Simulation summary

CHGNet 0.3.0 (machine-learned potential) predicts that TeMoO6 (P4/mmm) has a volume of 14.2 Å³/atom.
PBE+D3(BJ) gives VMoS₂Se₂ (P3m1) (on the lattice of NbMoS2Se2) a net magnetic moment of 0.13 μB/atom.
DFT (PBE) gives NbSiCSn (P3m1) a density of states within about 0.2 eV of the Fermi level of 0.735 states/eV per atom.
DFT (r2SCAN) predicts that MnTe (Cmc21) (+1.5% uniaxial strain along [010]) has a net magnetic moment of 0.00 μB/atom.
PBE+U predicts that cubic perovskite SnHfO₃ has an elastic constant C44 of 65.00 GPa, a Poisson's ratio (Hill average) of 0.288, a longitudinal speed of sound in a polycrystal of 5.858 km/s, a transverse speed of sound in a polycrystal of 3.197 km/s and an elastic Debye temperature of 438.8 K.
PBE+D3(BJ) predicts that SbSI (Pnma) (+2% biaxial strain in the (001) plane, other dimensions held) (remark: doubtful) has a hole mass (harmonic mean over directions) of 0.522 m_e.
DFT (PBEsol) predicts that CuIn₂Sn₂ (C2/c) has a shortest distance from Sn to its first shell of neighbours of 2.694 Å and a longest distance from Sn to its first shell of neighbours of 2.733 Å.
DFT (r2SCAN) gives CsLaSn₂O₆ (I4̄2m) (remark: doubtful: it includes the strain energy of another functional's geometry) a formation energy of -2.23 eV/atom.
PET-OMat-S+D3(BJ) (machine-learned potential) predicts that wurtzite GaSb (remark: without LO-TO splitting) has a highest zone-center phonon frequency of 221 cm-1. In the lab, GaSb (F-43m) shows a highest zone-centre phonon of 226 cm⁻¹ (by Raman scattering, on a bulk sample).
DFT (PBEsol) gives MnInAl (Fmmm) (-2.4% biaxial strain in the (010) plane) a net magnetic moment of 0.44 μB/atom.
PBE+U predicts that CoGaAl₂O₆ (R3) has a volume of 9.1 Å³/atom.
DFT (PBEsol) predicts that a two-dimensional structure of Sn₂PtS₄Se₂ (+1.6% biaxial strain in its plane) has an energy relative to the unstrained cell of 5.420 meV/atom and a mean in-plane stress, positive in tension of 1.401 N/m.
SevenNet-l3i5 (machine-learned potential) predicts that Rb₂Sn₂O₅ (P4/mmm) has a volume of 16.9 Å³/atom.
DFT (LDA) gives NiNb2S5 (Cmcm) (-0.75% biaxial strain in the (010) plane) a calculated band gap of 0.00 eV.
vdW-DF-cx gives CaInNH2 (P-6m2) (at 2 GPa) a volume of 17.8 Å³/atom.
DFT (PBE) gives Pt4GeSi3 (Pm) (-2.4% biaxial strain in the (100) plane) a density of states within about 0.2 eV of the Fermi level of 0.261 states/eV per atom, an energy relative to the unstrained cell of 13.87 meV/atom and a mean in-plane stress, positive in tension of -5.812 GPa.
RPBE gives Cu2O (Pn-3m) (+2.4% biaxial strain in the (001) plane) a calculated band gap of 0.35 eV. In the lab, unstrained Cu2O (Pn-3m) shows a band gap of 2.0 eV (bulk).
DFT (PBEsol) predicts that GeO₂ (C222₁) (remark: doubtful: it includes the strain energy of another functional's geometry) has a formation energy of -1.67 eV/atom. When GeO2 (phase not stated) is measured, the formation enthalpy is -580 kJ/mol (298 K).
DFT (r2SCAN) predicts that NiVO₃F (P2₁/m) has a largest spin moment on one atom of 1.660 μB.
MACE-MPA-0+D3(BJ) (machine-learned potential) gives rutile (TiO₂) a volume of 10.5 Å³/atom. Measurements on it find a volume of 10.41 Å³/atom (diffraction).
PET-OMAD-S (machine-learned potential) gives ZrNb₂N₃ (P3̄m1) a volume of 10.9 Å³/atom.
DFT (LDA) predicts that Ga2AsSb (P3m1) (on the lattice of In2AsSb) (remark: doubtful) has a density of states within about 0.2 eV of the Fermi level of 0.077 states/eV per atom.
DFT (PBEsol) gives Mg2Zn3O5 (R3m) (at 1.5 GPa) a calculated band gap of 1.30 eV. In the lab, Zn0.6Mg0.4O (alloy, wurtzite, P63mc) shows an optical gap of 4.35 eV (film, 298 K, direct-gap plot, excitonic edge, barrier layer, optical transmittance).
MACE-MPA-0 (machine-learned potential) gives ordered Mg₀.₂Zn₀.₈O (R3m) (+1.5% biaxial strain in the (0001) plane) a volume of 12.6 Å³/atom.